## H3AsO3 (space group R-3)
r2SCAN+rVV10 results
atomic volume: 10.2 Å³ per atom

## cubic NiAs2
DFT-r2SCAN results
atomic volume: 15.8 Å³ per atom
experiment: volume = 16.01 Å³/atom (diffraction)

## LiGe (space group P4/mmm, No. 123)
DFT-r2SCAN results
atomic volume: 15.5 Å³ per atom
experiment: LiGe (I41/a): volume = 17.23 Å³/atom (293 K, diffraction)

## beta-Cu2HgI4
r2SCAN+D4 results
atomic volume: 32.6 Å³ per atom
experiment: volume = 32.45 Å³/atom (diffraction)

## Sr2IrAl (space group R3m, No. 160)
DFT-r2SCAN results
atomic volume: 33.2 Å³ per atom

## CaLu2Te2Br4 (space group C2/m, No. 12)
r2SCAN+rVV10 results
atomic volume: 33.1 Å³ per atom

## Cs3Sn2I2Cl5 (space group I4/mmm)
r2SCAN+rVV10 results
atomic volume: 37.8 Å³ per atom

## ScNb4GaSi3 (space group P-1, No. 2)
DFT-r2SCAN results
atomic volume: 16.5 Å³ per atom

## In2ZrCl6 (space group Fm-3m, No. 225)
rev-vdW-DF2 results
atomic volume: 27.5 Å³ per atom

## RhSn2 (space group Cmce, No. 64)
DFT-r2SCAN results
atomic volume: 20.5 Å³ per atom
experiment: RhSn2 (I4/mcm): volume = 19.25 Å³/atom (diffraction)

## tetragonal CuI
HSE06+D3 results
atomic volume: 24.8 Å³ per atom
experiment: CuI (F-43m): volume = 27.74 Å³/atom (diffraction)

## Cr2Se2S (space group C2/m)
DFT-r2SCAN results
atomic volume: 19.6 Å³ per atom